Experimentally, unstrained BaAl2O4 (P63) has a band gap of 5.8 eV (approximate). BaAl2O4 in P6_322 (+3.6% shear strain between [1-100] and [0001]) was studied in DD-PBE0, where its theoretical direct band gap equals 7.511 eV.

In experiments on BaNiO3 (P63/mmc), the volume is 13.20 Å³/atom (diffraction). 2H-BaNiO3 in P63/mmc was studied in optB86b-vdW, where its average volume per atom equals 13 Å^3/atom.

Hf3ZrC4 in Pm-3m was studied in r2SCAN+rVV10 (remark: doubtful: it includes the strain energy of another functional's geometry), where its formation energy equals -1.2 eV/atom.

Within PBEsol, Be5Zr in P6/mmm is found to have a formation energy of -0.2 eV/atom.

VZr2S3Se3 in P3m1 was studied in LDA, where its DOS within ~0.2 eV of EF equals 0.342 states/eV per atom, its DOS spin polarization near EF equals 81.97 % and its largest local spin magnetic moment μ_spin equals 1.132 Bohr magnetons.

NbSn3S8 in P-3m1 (at 0.5 GPa) was studied in HSE06+D3(BJ) (remark: without LO-TO splitting), where its highest phonon wavenumber at q = 0 (without LO–TO splitting) equals 359 cm⁻¹.

Within LDA, Ag2CdGeTe4 in I-4 (remark: doubtful: it includes the strain energy of another functional's geometry) is found to have a formation energy of -0.1 eV/atom.

Within r2SCAN, MgTa2O6 in Imm2 is found to have a formation energy of -3.1 eV/atom.

Within HSE06, TiV2Sn in Ama2 (remark: doubtful: it includes the strain energy of another functional's geometry) is found to have a formation energy of -0.2 eV/atom.

Within MACE-MPA-0+D3(BJ) (machine-learned potential), Ca4N2ClI in P-6m2 (at 8 GPa) is found to have a lowest zone-center optical phonon frequency (negative if imaginary) of 83.42 cm⁻¹.

Y3N2 in P-3m1 was studied in PBEsol, where its resistivity ρ at 300 K equals 22 μΩ-cm.

Within vdW-DF-cx, CdZn3S3Se in R3m (+4.5% shear strain between [0001] and [11-20]) is found to have a theoretical bandgap energy of 1.3 eV.

Within PBEsol, FrRb2Ag3As2 in R-3m (on the lattice of FrRb2Ag3P2) (remark: doubtful) is found to have a low-frequency dielectric constant of 12.

La4Cu3Ge in Pmm2 (+2.4% biaxial strain in the (001) plane, other dimensions held) was studied in HISS, where its DOS within ~0.2 eV of EF equals 0.895 states/eV per atom.

Ba2HfZrO6 in Fm-3m (-3% biaxial strain in the (001) plane, other dimensions held) was studied in r2SCAN, where its strain energy per atom equals 39.51 meV atom⁻¹ and its ⟨σ∥⟩ (tension positive) equals -15.23 GPa.

Within HSE06, CaLa2CSn in P4/mmm is found to have a theoretical bandgap energy of 0.0 eV.